Computed values

compound & symmetry & measured & method & volume [Å³/atom] \\
\hline
Ba2Sr6Au & Fm-3m & - & r²SCAN & 54.4 \\
Ba$_{3}$Rh$_{2}$O$_{9}$ & R$\bar{3}$c, #167 & - & r²SCAN & 14.3 \\
K$_{2}$PtU$_{3}$O$_{12}$ & R$\bar{3}$m, #166 & - & r²SCAN & 17.9 \\
Na$_{2}$Ca$_{2}$WO$_{6}$ & C2/m, #12 & - & r²SCAN & 14.0 \\
Tl$_{3}$PuBr$_{8}$ & C222, #21 & - & r2SCAN+rVV10 & 36.4 \\
Pr2CoTiO6 & P21/c & - & r2SCAN+U & 12.2 \\
ThPt$_{3}$Si & I4mm, #107 & - & r²SCAN & 18.4 \\
Ag$_{2}$Zn$_{7}$Ga$_{2}$ & C2/m, #12 & - & r²SCAN & 15.9 \\
Y$_{2}$Ni$_{4}$Ge$_{3}$P & P4mm, #99 & - & r²SCAN & 15.4 \\
AlGeSe & R$\bar{3}$m, #166 & - & r2SCAN+rVV10 & 24.2 \\
HfNbNi$_{6}$ & P$\bar{6}$m2, #187 & - & r²SCAN & 12.3 \\
V$_{5}$WRu$_{4}$ & P4/mmm, #123 & - & r²SCAN & 13.6 \\
NaC$_{4}$N$_{3}$ & P$\bar{1}$, #2 & - & r²SCAN & 15.5 \\
Pm$_{4}$SmN$_{5}$ & I4, #79 & - & r²SCAN & 16.5 \\
Nb$_{2}$MoPd & P4/mmm, #123 & - & r²SCAN & 16.7 \\
C$_{24}$H$_{30}$Ho$_{2}$O$_{18}$P$_{6}$ & P$\bar{1}$, #2 & - & r2SCAN+rVV10 & 10.1 \\
Sc$_{3}$Co$_{2}$In$_{3}$ & P$\bar{6}$2m, #189 & - & r²SCAN & 19.2 \\
In3SbSe2 & I4/mmm & - & r2SCAN+rVV10 & 25.7 \\
Eu$_{3}$Ni$_{13}$B$_{2}$ & P6/mmm, #191 & - & r²SCAN & 12.9 \\
K2CoO2 & P21/c & - & r2SCAN+U & 19.1 \\
α-RhBi$_{4}$ & - & - & r2SCAN+rVV10 & 28.2 \\
C$_{5}$H$_{4}$O$_{2}$ & Pna2$_{1}$, #33 & volume = 10.04 Å³/atom (150 K, diffraction) & r2SCAN+rVV10 & 9.5 \\
Tl3In2Br6 & C2/m & - & r2SCAN+rVV10 & 32.5 \\
Ba$_{6}$PN$_{2}$I$_{3}$ & C2/m, #12 & - & r2SCAN+rVV10 & 33.9 \\
LaInTe$_{2}$ & R3m, #160 & - & r2SCAN+rVV10 & 37.2 \\
La$_{3}$Fe$_{2}$In$_{3}$ & C2/m, #12 & - & r²SCAN & 25.9 \\
In(NO$_{3}$)$_{3}$ & Cc, #9 & - & r²SCAN & 15.1 \\
Mg$_{3}$HfRh$_{4}$ & R$\bar{3}$m, #166 & - & r²SCAN & 15.3 \\
ScRu$_{2}$Al$_{2}$ & P4/mbm, #127 & - & r²SCAN & 15.1 \\
Y$_{5}$AuSb$_{2}$ & Pnma, #62 & - & r2SCAN+rVV10 & 27.4 \\
Ti(NO$_{3}$)$_{4}$ & P2$_{1}$/c, #14 & volume = 13.18 Å³/atom (diffraction) & r2SCAN+rVV10 & 12.2 \\
Ti$_{4}$Zn$_{2}$O & Fd$\bar{3}$m, #227 & - & r²SCAN & 13.7 \\